Lattice constant c: theory against experiment

TaFeB (P-62m)
- expt.: 3.195 Å (ZrNiAl type, X-ray diffraction)
- calculated, GGA-PBEsol: 3.176 Å

Cu2HfP2 (P-3m1)
- expt.: 6.16 Å (powder)
- calculated, r²SCAN: 6.134 Å
- calculated, GGA-PBEsol: 6.068 Å

stannite Cu2CdGeSe4
- expt.: 11.056 Å (stannite, 300 K)
- expt.: 10.988 Å (stannite, 300 K)
- expt.: 11.051 Å (powder X-ray diffraction)
- expt.: 11.053 Å (α, stannite type)
- calculated, GGA-PBEsol: 11.02 Å
- calculated, r²SCAN: 11.08 Å
- calculated, HSE06: 11.15 Å

shandite (Ni3Pb2S2)
- expt.: 13.579 Å (shandite)
- expt.: 13.658 Å (β, shandite, 298 K, natural specimen, X-ray diffraction)
- expt.: 13.65 Å (shandite)
- expt.: 13.631 Å (shandite)
- calculated, r²SCAN: 13.59 Å
- calculated, GGA-PBE: 13.77 Å
- calculated, GGA-PBEsol: 13.48 Å

PrCrGe3 (P63/mmc)
- expt.: 5.704 Å (single crystal, 295 K, single-crystal X-ray diffraction)
- calculated, GGA-PBE: 5.748 Å

LuPd5Al2 (I4/mmm)
- expt.: 14.615 Å
- calculated, GGA-PBEsol: 14.7 Å

FeSb (P63/mmc)
- expt.: 5.175 Å (NiAs type, precipitate in Fe-8.3 wt% Sb alloy tempered at 600 C, X-ray diffraction)
- calculated, GGA-PBE: 5.006 Å
- calculated, GGA-PBEsol: 4.947 Å

BaPb3 (R-3m)
- expt.: 25.77 Å (hR9)
- expt.: 25.644 Å (diffraction)
- expt.: 25.765 Å (hR36)
- calculated, GGA-PBEsol: 25.48 Å
- calculated, r²SCAN: 26.1 Å
- calculated, LDA: 25.16 Å

CdFe2Sb2P6O24 (R-3)
- expt.: 21.996 Å (295 K, powder X-ray diffraction)
- calculated, GGA-PBE: 22.28 Å

LuAuSi (P-6m2)
- expt.: 7.151 Å (single crystal, single-crystal diffractometry)
- calculated, r²SCAN: 7.184 Å

K3LuV2O8 (P-3m1)
- expt.: 7.578 Å (293 K, diffraction)
- calculated, HSE06: 7.568 Å
- calculated, r²SCAN: 7.487 Å
- calculated, PBE+U: 7.647 Å

rutile PdF2 (P42/mnm)
- expt.: 3.37 Å (rutile)
- calculated, GGA-PBE: 3.493 Å